Computed values

| crystal | symmetry | system | functional | remark | result | expt. |
|---|---|---|---|---|---|---|
| CuNbO3 | No. 12 | +1.6% (001) biaxial strain | PET-OMAD-S+D3(BJ) (machine-learned potential) | - | average volume per atom 13.1 Å³ per atom | unstrained CuNbO3 (C2/m): volume = 13.54 Å³/atom (diffraction) |
| In6Al2O | Fm-3m | on the lattice of Sc6Al2O | SevenNet-0 (machine-learned potential) | - | lowest optical-branch frequency at the BZ center (negative for an imaginary mode) -27.98 1/cm | - |
| SOCl2 | P21/m | - | SevenNet-l3i5+D3(BJ) (machine-learned potential) | - | average volume per atom 24.4 Å³ per atom | - |
| GaS | No. 166 | uniaxial [11-20] strain of -2% | MACE-MPA-0+D3(BJ) (machine-learned potential) | - | average volume per atom 21.7 Å³ per atom | unstrained GaS (P63/mmc): volume = 21.57 Å³/atom (diffraction) |
| La2Au2Zn4InGa | C222 | - | AM05 | - | average volume per atom 19.9 Å³ per atom | - |
| AlP | No. 136 | - | GFN1-xTB (tight binding) | - | total energy per atom referenced to the zinc-blende (B3) structure 41.79 meV/atom | - |
| wurtzite GaAs | No. 186 | (11-20) biaxial strain, ε_∥ = +3%, ε_⊥ = 0 | PET-OMAD-S+D3(BJ) (machine-learned potential) | without LO-TO splitting | highest optical phonon frequency at Γ 250 1/cm | GaAs (P63mc): highest zone-centre phonon = 267 cm⁻¹ (nanostructure, Raman scattering at room temperature) |
| In4SeS3 | No. 8 | - | HSE06+D3(BJ) | without LO-TO splitting | highest optical phonon frequency at Γ 322 1/cm | - |
| CoRhAs2 | No. 31 | - | HSE06 | - | bulk elastic modulus 175 GPa | - |
| GeSi2 | No. 164 | at a pressure of 1 GPa | PBEsol | - | average volume per atom 20.6 Å³ per atom | - |
| ZrNb3Pd4Ga4 | No. 8 | - | r2SCAN | - | average volume per atom 15.8 Å³ per atom | - |
| NaLiSeO4 | No. 82 | - | SevenNet-0 (machine-learned potential) | - | arithmetic mean of the Voigt and Reuss shear moduli 11.14 GPa; Young's modulus (Voigt–Reuss–Hill average) 29.85 GPa; elastic stiffness c11 45.83 GPa; elastic stiffness c12 22.86 GPa; elastic stiffness c13 26.14 GPa; elastic stiffness c33 37.91 GPa | - |
| CaPdIn5 | No. 123 | - | HSE06 | doubtful: it includes the strain energy of another functional's geometry | E_f -0.45 eV per atom | - |
| Al2Sn2Se3S | No. 42 | - | MACE-MPA-0 (machine-learned potential) | - | arithmetic mean of the Voigt and Reuss shear moduli 20.81 GPa; Young's modulus (Voigt–Reuss–Hill average) 51.84 GPa; maximum phonon frequency at Γ (simulation cell) 419.6 1/cm; energy relative to the composition-weighted average of AlSnS2 and AlSnSe2 in their I4/mcm forms 1.245 meV/atom; Poisson's ratio (Hill) 0.245; v_L (polycrystal) 3.705 km/s | - |
| KLiCdO2 | No. 156 | - | HSE06 | - | calculated energy gap 2.72 eV | - |
| Nb2AlN | No. 166 | - | HSE06 | - | elastic stiffness c44 -19.09 GPa | - |
| LaCoO3 | Imma | on the lattice of LaAlO3 | PBEsol | without LO-TO splitting | highest optical phonon frequency at Γ 594 1/cm | unstrained LaCoO3 (R-3c): highest zone-centre phonon = 677 cm⁻¹ (Raman) |
| Ga2Al5P7 | No. 44 | - | r2SCAN+D4 | doubtful: it includes the strain energy of another functional's geometry | E_f -0.67 eV per atom | - |
| Rb2ZrCl4Br2 | No. 139 | - | r2SCAN | without LO-TO splitting | highest optical phonon frequency at Γ 310 1/cm | - |
| Ag3SbSe3 | No. 161 | using the Ag3SbS3 cell parameters | r2SCAN | - | calculated energy gap 0.36 eV | - |
| FrMgI3 | No. 194 | - | PBEsol | - | directionally averaged hole effective mass (harmonic mean) 0.894 m_0; arithmetic mean of the Voigt and Reuss shear moduli 4.02 GPa; Young's modulus (Voigt–Reuss–Hill average) 10.89 GPa; elastic stiffness c11 24.31 GPa; elastic stiffness c12 8.22 GPa; elastic stiffness c13 4.06 GPa | - |
| Ga4N3As | No. 156 | +3% (10-10) biaxial strain | r2SCAN+D3(BJ)-ATM | - | average volume per atom 14.2 Å³ per atom | - |
| Si4S7O | No. 1 | - | HSE06 | without LO-TO splitting | highest optical phonon frequency at Γ 1011 1/cm | - |
| Zr2Ge | No. 140 | - | HISS | without LO-TO splitting | highest optical phonon frequency at Γ 263 1/cm | - |